Computed values

Sr2Au2ZnSi5 (Amm2), +1% uniaxial strain along [100]; DFT (LDA); mean atomic volume 19.0 Å^3/atom
chalcopyrite CuGaS2 (I-42d); HSEsol; mean atomic volume 18.3 Å^3/atom [observed: volume 18.72 Å³/atom (diffraction)]
La3FeSb (P4mm); DFT (LDA); mean atomic volume 26.6 Å^3/atom
CdLaYAl (F-43m); hybrid DFT (HSE06); mean atomic volume 27.1 Å^3/atom
Ti3Se5Te (P3m1); BEEF-vdW; mean atomic volume 24.5 Å^3/atom
SnGeSi6 (Pm); DFT (r2SCAN); mean atomic volume 22.0 Å^3/atom
In2AlGaN2Sb2 (Pm); DFT (r2SCAN); mean atomic volume 22.2 Å^3/atom
TlBiS2 (R-3m), pressure: 0.5 GPa; rev-vdW-DF2; mean atomic volume 27.3 Å^3/atom [observed: TlBiS2 (R-3m) at ambient pressure: volume 26.59 Å³/atom (295 K, diffraction)]
Ba3In2As3P (C2), pressure: 3 GPa; DFT-PBEsol; mean atomic volume 28.9 Å^3/atom
ordered Cs0.25Li0.75Cl (Cmmm); DFT (r2SCAN); mean atomic volume 23.7 Å^3/atom
Ge4SSeTe2 (R3m), pressure: 4.5 GPa; MS2; mean atomic volume 21.7 Å^3/atom
CuNi2Si (P4/mmm); DFT (r2SCAN); mean atomic volume 10.7 Å^3/atom
MoRu5Si4 (P4/mmm); DFT (r2SCAN); mean atomic volume 12.8 Å^3/atom
LuAlO3 (P21/m); optB88-vdW; mean atomic volume 13.3 Å^3/atom
CaPd2Sn (R-3m), uniaxial [1-100] strain of +1.5%; DFT (r2SCAN); mean atomic volume 21.4 Å^3/atom
Hf2ZrTi3N6 (C2/m); PET-MAD-S 1.6 (machine-learned potential); mean atomic volume 10.7 Å^3/atom